First-principles data

| compound | symmetry | theory | result | lab value |
|---|---|---|---|---|
| Ca5Mn3O24Tc8 | R3 | r2SCAN | shear modulus G 77 GPa; elastic modulus 203 GPa | - |
| Be10N2O7 | R3m | PBE | theoretical direct gap E_g^dir 4.78 eV | - |
| K4Ni3O6 | C2/m | r2SCAN | formation energy from the elements -1.40 eV/atom | - |
| MgHfF6 | R-3 | r2SCAN | atomic volume 14.9 Å³/atom | - |
| BaH6V2 | P6/mmm | r2SCAN | volumetric mass density 4.16 g/cm3; cohesive energy (E_coh) 3.17 eV/atom; density of states at the Fermi energy 0.09 per eV per atom | - |
| AuClCsLiS | Pnma | r2SCAN | theoretical electronic band gap 2.70 eV | - |
| H11Na2Ta3W6 | Imm2 | r2SCAN | formation energy from the elements -0.04 eV/atom | - |
| CrNa2O4 | I-42d | r2SCAN | atomic volume 15.1 Å³/atom | CrNa2O4 (Cmcm): volume = 13.84 Å³/atom (diffraction) |
| Mn2Co4GeSi | R-3m | r2SCAN | volumetric mass density 8.29 g/cm3; formation energy ΔE_cp relative to the most competing phases 2 meV atom⁻¹; cohesive energy (E_coh) 4.62 eV/atom; density of states at the Fermi energy 0.28 per eV per atom | - |
| CdO3Ti | R3c | r2SCAN | formation energy from the elements -2.52 eV/atom | CdO3Ti (phase not stated): formation enthalpy = -1231.8 kJ/mol, or -2.5535 eV/atom (298 K) |
| P2S6Ti | Fdd2 | DD-r2SCANH | theoretical electronic band gap 2.80 eV | - |
| YIr2BeB | Fdd2 | PBE | formation energy from the elements -0.69 eV/atom | - |
| BLiO2 | P41212 | r2SCAN | volumetric mass density 2.85 g/cm3; formation energy ΔE_cp relative to the most competing phases 17 meV atom⁻¹; cohesive energy (E_coh) 5.91 eV/atom | BLiO2 (phase not stated): density = 2.18 g/cm³ (298 K, monoclinic) |
| CuSSe | P213 | r2SCAN | volumetric mass density 5.47 g/cm3; formation energy ΔE_cp relative to the most competing phases 53 meV atom⁻¹; cohesive energy (E_coh) 3.26 eV/atom; density of states at the Fermi energy 0.53 per eV per atom | - |
| vacancy-ordered double perovskite Cl6Cs2Tc | Fm-3m | HSE06 | theoretical direct gap E_g^dir 3.35 eV | - |
| 1H-AlCaSi | P-6m2 | r2SCAN | K_0 61 GPa | - |
| AlCrO6Sb | P-31c | PBE | formation energy from the elements -1.83 eV/atom | - |
| Co2Mn2S5Zn | P3m1 | r2SCAN+rVV10 | formation energy from the elements -0.80 eV/atom | - |
| BeCeSi2 | Cmcm | r2SCAN | formation energy from the elements -0.48 eV/atom | - |
| Cl8SiTa | Pm | r2SCAN+rVV10 | net magnetic moment μ 0.00 μ_B/atom | - |
| HgO6Pb2W | P-1 | r2SCAN | volumetric mass density 7.85 g/cm3; formation energy ΔE_cp relative to the most competing phases -3 meV atom⁻¹; cohesive energy (E_coh) 4.70 eV/atom | - |
| NaCuMnTe2 | P3m1 | r2SCAN+rVV10 | net magnetic moment μ 0.00 μ_B/atom | - |
| F2Li2Ni3O3 | I4/mmm | r2SCAN+U | maximum atomic magnetic moment μ_max 1.66 Bohr magnetons; magnetic polarization J 0.00 T; ferromagnetic stabilization energy relative to the lowest competing magnetic order -92 meV per magnetic atom | - |
| CuSnTi | P63/mmc | r2SCAN | net magnetic moment μ 0.00 μ_B/atom | - |